Simulation summary

| Formula | Symmetry | Case | Functional | Result | lab value |
|---|---|---|---|---|---|
| BaCrO4 (barium chromate(VI)) | I4_1/a | - | DSH | theoretical widest band gap in the vicinity of the Fermi level 6.088 eV; theoretical energy gap between occupied and unoccupied states 6.088 eV | BaCrO4 (Pnma): optical gap 2.63 eV (at an unstated temperature) |
| BeCd2Zn5Te8 | R3m | - | HSE06 | theoretical widest band gap in the vicinity of the Fermi level 1.893 eV; theoretical energy gap between occupied and unoccupied states 1.893 eV | - |
| chalcopyrite-type zinc silicon diphosphide | - | - | DD-r2SCANH | theoretical widest band gap in the vicinity of the Fermi level 2.013 eV; theoretical energy gap between occupied and unoccupied states 2.013 eV | band gap 2.07 eV (chalcopyrite, pseudodirect) |
| CdBi2PbO6 | R3 | - | PBEsol | theoretical widest band gap in the vicinity of the Fermi level 1.740 eV; theoretical energy gap between occupied and unoccupied states 1.740 eV | - |
| Zn4Se3Te | Amm2 | neutral Zn-on-Te antisite, 32-atom cell | HSE06 | theoretical widest band gap in the vicinity of the Fermi level 0.793 eV; theoretical energy gap between occupied and unoccupied states 0.000 eV; cell spin magnetic moment 2 μ_B; largest single-site spin moment (m_max) 0.222 μ_B | - |
| BaHfS3 (barium hafnium sulfide) | Cmmm | Bi(Hf) defect, on 1 of 6 sublattice sites | HSE06 | theoretical widest band gap in the vicinity of the Fermi level 1.643 eV; theoretical energy gap between occupied and unoccupied states 0.306 eV; cell spin magnetic moment 1 μ_B; largest single-site spin moment (m_max) 0.148 μ_B | - |
| Al7As4Sb3 | Imm2 | neutral Sb-on-As antisite (site 1 of 2), 70-atom cell | HSE06 | theoretical widest band gap in the vicinity of the Fermi level 1.369 eV; theoretical energy gap between occupied and unoccupied states 1.369 eV | Al7As4Sb3 (alloy, F-43m): band gap 1.64 eV (film, photocurrent spectrum) |
| geikielite (magnesium titanium trioxide) | - | Hf(Ti) defect, 12.5% Hf doping | HISS | theoretical widest band gap in the vicinity of the Fermi level 6.229 eV; theoretical energy gap between occupied and unoccupied states 6.229 eV | undoped MgTiO3 (geikielite, R-3): band gap 3.7 eV |
| ZnN6 | P1 | - | HSE06 | theoretical widest band gap in the vicinity of the Fermi level 4.979 eV; theoretical energy gap between occupied and unoccupied states 4.979 eV | - |
| MgSn2O5 | Cmc21 | Cl substituting for O (site 5 of 5), 5% Cl | HSE06 | theoretical widest band gap in the vicinity of the Fermi level 3.155 eV; theoretical energy gap between occupied and unoccupied states 0.000 eV | - |
| indium orthovanadate-III | - | Na(In) defect, on 1 of 6 sublattice sites | r²SCAN | theoretical widest band gap in the vicinity of the Fermi level 2.570 eV; theoretical energy gap between occupied and unoccupied states 0.698 eV | - |
| Pb3O4 (trilead tetraoxide) | Pbam | Cd(Pb) defect (site 2 of 2), on 1 of 12 sublattice sites | SCAN | theoretical widest band gap in the vicinity of the Fermi level 1.412 eV; theoretical energy gap between occupied and unoccupied states 1.412 eV | undoped Pb3O4 (red lead, P42/mbc): band gap 2.14 eV |